Calculated properties

crystal	symmetry	system	theory	coherence (tunnelling) conductivity normalised to total κL at room temperature (BTE, MLIP force constants) [%]	four-phonon scattering rate normalized to the total rate for heat-carrying phonons at room temperature (BTE with MLP force constants) [%]	phonon mean-free-path at a normalised accumulated thermal conductivity of 0.5 at room temperature (Peierls–Boltzmann equation, ML interatomic potential) [nm]	a-axis lattice thermal conductivity at room temperature (BTE, machine-learned potential) [W/m-K]	lattice contribution to the thermal conductivity along b at room temperature (Boltzmann transport, ML interatomic potential) [W/m-K]	lattice thermal conductivity along [001] at room temperature obtained by solving the BTE with MLIP force constants [W/m-K]	experiment
La2CO5	C2/c	temperature: 300	Boltzmann equation in PET-MAD, on a structure that the potential relaxed and DFT didn't	21.06	20.2	40.6	2.03	2.04	2.46	-
BeGa2O4	Pnma	temperature: 300	Boltzmann equation in PET-MAD, on a structure that the potential relaxed and DFT didn't	5.00	4.0	43.2	6.98	10.81	13.93	-
InCuLi2P2	P-4m2	temperature: 300	Boltzmann equation in PET-MAD, on a structure that the potential relaxed and DFT didn't	4.57	16.9	53.1	3.64	3.64	2.62	-
KGa2Al3SnP6	P3m1	temperature: 300	Boltzmann equation in PET-MAD, on a structure that the potential relaxed and DFT didn't	0.81	9.6	42.8	17.77	17.77	2.95	-
magnesium fluoride	P4_2/mnm	temperature: 300	Boltzmann equation in PET-MAD, on a structure that the potential relaxed and DFT didn't	2.00	8.0	15.2	19.20	19.20	29.86	thermal conductivity = 21 W/(m K) (single crystal, in the basal plane), thermal conductivity = 30 W/(m K) (single crystal, along c)
Mg8Se2S13	P1	temperature: 300	Boltzmann equation in PET-MAD, on a structure that the potential relaxed and DFT didn't	56.64	12.0	2.1	0.95	0.95	0.93	-
CrCaKO4F	P2_1/c	temperature: 300	Boltzmann equation in PET-OMat, on a structure that the potential relaxed and DFT didn't	48.63	23.1	5.5	0.59	0.78	0.91	-
spinel zinc gallate	-	temperature: 300	Boltzmann equation in PET-MAD, on a structure that the potential relaxed and DFT didn't	3.49	3.3	123.2	21.08	21.08	21.08	thermal conductivity = 22.1 W/(m K) (single crystal, 295 K, laser flash diffusivity), thermal conductivity = 19.46 W/(m K) (polycrystal, 295 K)